First-principles data

Within DFT-HSE06, monoclinic SnSi₄O₉ (space group C2, no. 5) (at 1.5 GPa) is found to have a longest O bond length in the first coordination shell of 1.853 Å and a change in cell volume of -1.179 %.

Within DFT-r2SCAN, monoclinic NaO₂Br (space group C2/c, no. 15) (on the lattice of NaO2Cl) is found to have a hole effective mass (harmonic mean over directions) of 3.345 m_0.

Within DFT-HSE06, orthorhombic Sn₂BiScBa₂O₉ (space group Cmmm, no. 65) (on the lattice of Ba2ScBiPb2O9) is found to have a computed direct band gap of 3.421 eV and a median optical transition energy of 7.405 eV.

trigonal In₈N₃As₄Sb (space group P3m1, no. 156) was studied in OFR2 (remark: doubtful: it includes the strain energy of another functional's geometry), where its formation enthalpy equals 0.00 eV per atom.

Within DFT-PBEsol, cubic Cr₅Nb₃ (space group Im-3m, no. 229) is found to have a N(E) within ~0.2 eV of E_F of 0.652 states/eV per atom.

Within DFT-PBEsol, Ag2TlSe2 (space group I4/mmm) (on the lattice of Cu2TlSe2) is found to have a N(E) within ~0.2 eV of E_F of 0.498 states/eV per atom.

Within LDA (VWN), tetragonal Cu₂YGeP (space group I4mm, no. 107) is found to have a computed E_gap of 0.00 eV.

monoclinic C₅FeO₅ (space group C2/c, no. 15) (at 8 GPa) was studied in r²SCAN+D3(BJ) (remark: doubtful: two programs disagree under rVV10), where its m_e* equals 4.01 m_0.

Within DFT-HSE06, orthorhombic Os₂FeZrB₂ (space group Cmmm, no. 65) (spins parallel) is found to have a computed E_gap of 0.00 eV.

orthorhombic In₂O₃ (space group Pbcn, no. 60) was studied in TPSS (remark: doubtful), where its hole effective mass (harmonic mean over directions) equals 1.980 m_0.

Within DFT-HSE06, monoclinic Pb₃MgS₄ (space group C2/m, no. 12) (+2% biaxial strain in the (001) plane) is found to have a computed E_gap of 1.50 eV.

Within DFT-r2SCAN, WPt4 (space group I4/m) (+2.4% biaxial strain in the (110) plane) is found to have a c lattice constant of 3.999 Å, a volumetric mass density of 20.50 g cm⁻³, a mean NN distance of 2.737 Å, a shortest Pt–neighbor distance in the first coordination shell of 2.734 Å, a longest Pt bond length in the first coordination shell of 2.947 Å and a lattice strain Δd/d_0 of the (110) planes of -2.481 %.

Nb3Co8Pt (space group P3m1) (at 12 GPa) was studied in MGGAC, where its computed E_gap equals 0.00 eV.

orthorhombic Ga₂BaSe₄ (space group Cccm, no. 66) (+1.5% biaxial strain in the (010) plane) was studied in PBEsol+D3(BJ), where its computed direct band gap equals 2.021 eV.

monoclinic CuFeBa₂O₄ (space group C2/m, no. 12) (at 4.5 GPa) was studied in DFT-r2SCAN, where its computed E_gap equals 1.25 eV.

Within mBEEF, VInO₄-III is found to have a volume per atom of 13.7 Å³/atom. When it is measured, the volume is 13.53 Å³/atom (diffraction).

Within DFT-r2SCAN, orthorhombic PtRu₃ (space group Imm2, no. 44) (+3% shear strain between [100] and [010]) is found to have a N(E) within ~0.2 eV of E_F of 1.037 states/eV per atom, a mean carrier speed at the Fermi energy of 3.982 10⁵ m/s, a strain-induced change in total energy of 4.469 meV atom⁻¹ and a stress in shear of 3.449 GPa.

Ti3Se4Te2 (space group P-6m2) was studied in rev-vdW-DF2, where its N(E) within ~0.2 eV of E_F equals 0.658 states/eV per atom.

orthorhombic CdZn₂Te₃ (space group Cmc2₁, no. 36) was studied in HSE06@PBE, where its computed E_gap equals 1.82 eV.

Ga4Si3GeO14 (space group R-3m) was studied in mBJ, where its m_e* equals 0.38 m_0.

tetragonal In₂Ni₃PdZr₂ (space group P-4m2, no. 115) was studied in DFT-HSE06, where its N(E) within ~0.2 eV of E_F equals 0.566 states/eV per atom.

Li2Ga2SiS6 (space group Cc) (on the lattice of Li2In2SiS6) was studied in DFT-PBEsol, where its computed direct band gap equals 2.350 eV.

Within DFT-HSE06, orthorhombic Pt₄Mg₂B (space group Cmmm, no. 65) (-3% biaxial strain in the (001) plane) (remark: doubtful: differences from other cells or methods may come from unequal k-meshes, smearings or other settings) is found to have a N(E) within ~0.2 eV of E_F of 0.218 states/eV per atom.

tetragonal Ga₄ScYLa₂ (space group P4/mmm, no. 123) was studied in DFT (LDA), where its N(E) within ~0.2 eV of E_F equals 0.614 states/eV per atom.